Computed values

4H-strontium manganite, biaxially strained by -4.5% in the (0001) plane / CHGNet 0.3.0 (machine-learned potential) (remark: not the ground state) / mean atomic volume: 11.5 Å³ per atom [observed: unstrained SrMnO3 (P63/mmc): volume 11.64 Å³/atom (diffraction)]
Mg4TeSSe2 (space group #6) / PBEsol / heat of formation: -1.15 eV/atom
InBAsSb (space group #156) / PW91 (remark: doubtful) / elastic constant C44: 28.41 GPa / Voigt-Reuss-Hill Poisson ratio ν_VRH: 0.257 / empirically predicted hardness HV: 5.356 GPa / polycrystalline longitudinal sound velocity: 4.424 km s⁻¹ / vt (polycrystal): 2.531 km s⁻¹ / Debye characteristic temperature from elastic data: 289.6 K
AgBiO2 (space group #12) / TPSS / conduction-band effective mass: 0.37 m_e
Be2BiI (space group #156) / r2SCAN+D3(BJ) / elastic constant C33: 26.67 GPa / elastic constant C44: 6.38 GPa / Voigt-Reuss-Hill Poisson ratio ν_VRH: 0.304
Sc2LuAlO6 (space group P-6m2), +3% uniaxial strain along [0001], other dimensions held / PBEsol / calculated energy gap: 3.41 eV
epsilon-iron monosilicide, 8 GPa / GW (G₀W₀@PBE) (remark: doubtful: the step to a band edge, which was taken from another method's bands, may not hold here) / calculated energy gap: 0.20 eV [observed: FeSi (cubic, P213) at ambient pressure: band gap 0.06 eV (approximate, below 100 K; gap closes at higher temperature)]
δ-H4NBr / PET-OMat-S (machine-learned potential) / heat of formation: -0.62 eV/atom [observed: H4NBr (solid, Pm-3m): formation enthalpy -270.3 kJ/mol, or -0.4669 eV/atom (298 K)]